Benchmark for hcp Sc (P63/mmc)

### Grüneisen parameter at 300 K
| source | value | notes |
|---|---|---|
| PBEsol | 0.874 | calculated |
| PET-OMAD-S (machine-learned potential) | 0.732 | calculated |
| r2SCAN | 0.804 | calculated |
| measured | 1.17 | hcp, lattice part, thermal expansion and heat capacity |

### Bulk modulus
| source | value | notes |
|---|---|---|
| RPBE | 51.1 GPa | calculated |
| PBEsol | 57.43 GPa | calculated |
| vdW-DF2 | 53.8 GPa | calculated |
| r²SCAN, Reuss's bound at 300 K | 55.3 GPa | calculated |
| optB86b-vdW | 57.1 GPa | calculated |
| PBE | 54.5 GPa | calculated |
| r²SCAN+rVV10 | 58 GPa | calculated |
| PBE0 | 60.6 GPa | calculated |
| r²SCANh | 59.1 GPa | calculated |
| r2SCAN | 55.71 GPa | calculated |
| HSE06 | 59.6 GPa | calculated |
| LDA | 61.9 GPa | calculated |
| PET-OMat-S (machine-learned potential) | 50.18 GPa | calculated |
| r²SCAN+D3 | 58.8 GPa | calculated |
| measured | 56.6 GPa | CRC Handbook value |
| measured | 54.6 GPa | hcp |

### Resistivity at 300 K
| source | value | notes |
|---|---|---|
| PBEsol | 41.31 μΩ cm | calculated |
| r2SCAN | 57.01 μΩ cm | calculated |
| measured | 56.2 μΩ cm | α, 298 K |
| measured | 61 μΩ cm | hexagonal close packed, 293 K |
| measured | 56.5 μΩ cm | α, 293 K |
| measured | 56 μΩ cm | 290 to 300 K |

### Band gap
| source | value | notes |
|---|---|---|
| PBE+SOC | 0.00 eV | calculated |
| PBEsol+SOC | 0.00 eV | calculated |
| revPBE | 0.00 eV | calculated |
| TPSS | 0.00 eV | calculated |
| PBEsol | 0.00 eV | calculated |
| PBE | 0.00 eV | calculated |
| HSE06 | 0.00 eV | calculated |
| MS2 | 0.00 eV | calculated |
| vdW-DF2 | 0.00 eV | calculated |
| r2SCAN | 0.00 eV | calculated |
| LAK | 0.00 eV | calculated |
| TM | 0.00 eV | calculated |
| LDA | 0.00 eV | calculated |
| MS-B86bl | 0.00 eV | calculated |
| measured | 0 eV | a metal, no gap |

### C11
| source | value | notes |
|---|---|---|
| PET-MAD-S 1.6 (machine-learned potential) | 97.11 GPa | calculated |
| PET-OMAD-S (machine-learned potential) | 81.87 GPa | calculated |
| r²SCAN0 | 126 GPa | calculated |
| r²SCAN+D4 | 111 GPa | calculated |
| PBE0 | 121 GPa | calculated |
| revTPSS | 107 GPa | calculated |
| LDA | 114 GPa | calculated |
| MS2 | 113 GPa | calculated |
| HSE06 | 115 GPa | calculated |
| BEEF-vdW | 94 GPa | calculated |
| r2SCAN | 99.24 GPa | calculated |
| PBEsol | 107 GPa | calculated |
| optB88-vdW | 104 GPa | calculated |
| rev-vdW-DF2 | 105 GPa | calculated |
| measured | 95 GPa | - |
| measured | 99.3 GPa | hcp, single crystal, 298 K |
| measured | 98.6 GPa | single crystal, 300 K |

### Debye temperature
| source | value | notes |
|---|---|---|
| HSE06+D3 | 436 K | calculated |
| r2SCAN | 347.5 K | calculated |
| revPBE | 354 K | calculated |
| PBEsol | 380.3 K | calculated |
| SCAN | 379 K | calculated |
| PBE | 368 K | calculated |
| BEEF-vdW | 357 K | calculated |
| PET-OMAD-S (machine-learned potential) | 326.6 K | calculated |
| vdW-DF2 | 362 K | calculated |
| PET-OMat-S (machine-learned potential) | 325.2 K | calculated |
| LDA | 390 K | calculated |
| MS2 | 407 K | calculated |
| B3LYP | 400 K | calculated |
| PBE0 | 431 K | calculated |
| measured | 360 K | hcp |